Simulation summary

| Formula | Symmetry | System | Functional | Volume [Å³/atom] | experiment |
|---|---|---|---|---|---|
| monoclinic Pd2 Se3 Te1 | P2$_1$, no. 4 | ε_[001] = +0.5%, uniaxial | PET-OMat-S (machine-learned potential) | 21.8 | - |
| rhombohedral Co1 Fe1 | R-3m, no. 166 | - | DFT-PBE | 11.3 | Co1 Fe1 (Pm-3m): volume 11.66 Å³/atom (diffraction) |
| Au2Bi | P63/mmc | at 1 GPa | DFT-PBEsol | 21.1 | Au2Bi (Fd-3m) at ambient pressure: volume 20.87 Å³/atom (diffraction) |
| AuAg2CuIn12 | Pmm2 | - | DFT-PBEsol | 23.8 | - |
| trigonal As5 In6 Sb1 | P3m1, no. 156 | -4.5% (11-20) biaxial strain | PET-OMat-S (machine-learned potential) | 29.1 | - |
| Hf4TiN5 | I4/mmm | - | DFT (LDA) | 10.8 | - |
| 3R-GaSe | - | - | r²SCAN+D3(BJ) | 24.5 | GaSe (P63/mmc): volume 24.13 Å³/atom (diffraction) |
| trigonal B3 In1 N4 | P3m1, no. 156 | - | DFT-r2SCAN | 8.0 | - |
| monoclinic Al1 Ga1 O6 Sc2 | Cm, no. 8 | ε_[010] = -3%, uniaxial | DFT-r2SCAN | 10.8 | - |
| orthorhombic Hf2 Nb1 Sc1 | Pmm2, no. 25 | - | MACE-MPA-0 (machine-learned potential) | 21.4 | - |
| simple cubic Bi | - | - | PW91 | 35.5 | Bi (R-3m): volume 35.38 Å³/atom (diffraction) |
| trigonal B1 In1 N1 P1 | P3m1, no. 156 | - | PBE+D3 | 14.0 | - |
| dhcp Cu | - | ε_[11-20] = +1.5%, uniaxial | GFN1-xTB (tight binding) | 14.1 | unstrained Cu (Fm-3m): volume 11.49 Å³/atom (180 K, diffraction) |
| Mo2CoAl | F-43m | - | PW91 | 14.2 | - |
| tetragonal C3 Si1 | P-4m2, no. 115 | - | PET-MAD-S 1.6+D3(BJ) (machine-learned potential) | 7.9 | - |
| cubic SrCl$_2$ | - | - | DFT-PBEsol | 27.5 | volume 28.23 Å³/atom (diffraction) |
| trigonal Al2 Ga1 Si1 Sr1 | P-3m1, no. 164 | - | DFT-PBE | 23.5 | - |
| hexagonal Hg | P6/mmm, no. 191 | ε_[0001] = -1.6%, uniaxial | DFT-PBE | 29.2 | unstrained Hg (P21/c): volume 45.13 Å³/atom (diffraction) |
| monoclinic Ni1 Ru1 Si2 | P2$_1$, no. 4 | ε_[001] = -0.8%, uniaxial | MACE-MPA-0+D3(BJ) (machine-learned potential) | 11.7 | - |
| tetragonal Fe1 Mn1 Pd2 | I-4m2, no. 119 | - | DFT-PBEsol | 13.5 | - |
| perovskite GdTiO$_3$ | - | - | PBE+U | 12.0 | - |
| monoclinic Bi2 Fe1 I2 Os1 | P2/m, no. 10 | +3% (100) biaxial strain | SevenNet-0 (machine-learned potential) | 27.5 | - |
| rhombohedral C1 Nb2 Si1 | R-3m, no. 166 | - | PET-MAD-S 1.6 (machine-learned potential) | 14.1 | - |
| hexagonal Mo1 Se4 W1 | P-6m2, no. 187 | external pressure of 4.5 GPa | rev-vdW-DF2 | 19.1 | - |
| AgCuCl2 | R3m | at 6 GPa | DFT-PBEsol | 18.7 | - |
| monoclinic O3 Sc2 | C2/m, no. 12 | ε_[001] = -1.2%, uniaxial | DFT-r2SCAN | 12.1 | unstrained O3 Sc2 (Ia-3): volume 11.92 Å³/atom (diffraction) |
| tetragonal Ca1 O6 Pb1 Sn2 | P4/mmm, no. 123 | - | MACE-MPA-0 (machine-learned potential) | 13.7 | - |
| Ti3VSi2Ge2 | Pmmm | - | DFT-PBE | 15.1 | - |
| tetragonal Li1 Mg14 O16 Sb1 | P4/mmm, no. 123 | +0.75% (110) biaxial strain | DFT-PBEsol | 9.9 | - |
| hexagonal Co1 Si1 | P6$_3$/mmc, no. 194 | optimized from the NiAs prototype | MACE-MPA-0 (machine-learned potential) | 12.2 | - |
| beta-K2SO4-type Ba$_2$SiO$_4$ | - | external pressure of 4 GPa | DFT-PBEsol | 15.1 | Ba2SiO4 (Pnma) at ambient pressure: volume 15.84 Å³/atom (diffraction) |
| PbSb2Te4 | R-3m | +3% biaxial strain in the (0001) plane | rev-vdW-DF2 | 34.1 | - |